## Al2CS (R3m), (11-20) surface, 10.4 Å film
DFT-PBEsol results
E_vac − E_VBM: 4.82 eV

## trigonal Pd₂HgTe₃ (P3̄m1, #164)
optB88-vdW results
density of states N(E) averaged over approximately EF ± 0.4 eV: 0.329 states/eV per atom

## Ruddlesden-Popper Sr2TiO4 (I4/mmm), (001) surface, 18.8 Å film
DFT-PBE results
calculated Eg^dir: 2.144 eV

## Ta (Im-3m)
AM05 results
density of states N(E) averaged over approximately EF ± 0.2 eV: 1.299 states/eV per atom
average vF: 6.146 10⁵ m/s

## trigonal In₂AlP₂Sb (P3̄m1, #164)
DFT-r2SCAN results
density of states N(E) averaged over approximately EF ± 0.4 eV: 0.329 states/eV per atom

## rhombohedral RhCo(101̄0) slab (R3̄m, #166), slab thickness = 3.8 Å
DFT-PBE results
surface energy γ: 2.25 J/m²

## MoWO6 (P4mm), neutral W-on-Mo antisite, 32-atom cell, from the pure elements
PET-OMAD-S (machine-learned potential) results
defect formation energy: -0.89 eV

## orthorhombic ordered Ta₀.₇₅Nb₀.₂₅C (Cmmm, #65), substitutional chlorine on the carbon site (next to 1 Nb and 5 Ta), on 1 of 16 sublattice sites
vdW-DF results
remark: doubtful: it includes the strain energy of another functional's geometry
substitution energy: 3.00 eV

## trigonal WMoS₂Se₂ (P3m1, #156), substitutional bismuth on the sulfur site (next to 3 W), +1.5% (0001) epitaxial strain, dopant fraction 1/8
PBE+D3(BJ) results
remark: doubtful: the moment doesn't fit the electron count, so bands are partly filled on this k-mesh
calculated widest gap in the density of states around EF: 0.459 eV
calculated energy gap between occupied and unoccupied states: 0.000 eV
experiment: WMoS2Se2 (alloy, P63/mmc): optical gap = 1.74 eV (nanostructure, UV-Vis absorbance)

## tetragonal Hf₂ZrCN₂ (I4mm, #107), substitutional titanium on the hafnium site (next to 1 C and 5 N), 25% Ti substitution
DFT-r2SCAN results
density of states N(E) averaged over approximately EF ± 0.4 eV: 0.276 states/eV per atom

## hexagonal Rb₃Bi(0001) slab (P6₃/mmc, #194), slab thickness = 5.8 Å
WC results
surface energy γ: 0.24 J/m²

## trigonal MoSSe (P3m1, #156), sheet, number of layers: 1
PBE+D3(BJ) results
formation energy: -0.74 eV/atom